Calculated properties

Crystal & Symmetry & Case & Theory & Volume per atom [A^3/atom] & experiment \\
\hline
Al$_3$Ga$_3$N$_5$P & P3m1, trigonal & uniaxial strain ε = +1% along [1-100] & DFT-PBE & 12.5 & - \\
Pb2Sn4S3Se3 & P2/m & -0.8% biaxial strain in the (001) plane & MACE-MPA-0 (machine-learned potential) & 27.1 & - \\
IrSr$_2$O$_4$ & I4/mmm, tetragonal & 4.5 GPa & DFT-r2SCAN & 13.6 & IrSr2O4 (I41/acd) at ambient pressure: volume 13.89 Å³/atom (diffraction) \\
LaPd5 & P6/mmm & - & rSCAN & 18.4 & volume 17.97 Å³/atom (diffraction) \\
Ni$_6$Mn$_3$BaP$_5$ & P6$_3$/mmc, hexagonal & - & DFT-PBE & 13.4 & - \\
GeFe$_4$O$_7$ & P3, trigonal & - & PBE+U & 11.3 & - \\
Ga$_3$P$_2$N & Cc, monoclinic & - & DFT-r2SCAN & 16.8 & - \\
WZr$_3$HfC$_5$ & R3m, rhombohedral & uniaxial strain ε = +1.5% along [11-20] & PET-OMAD-S (machine-learned potential) & 12.1 & - \\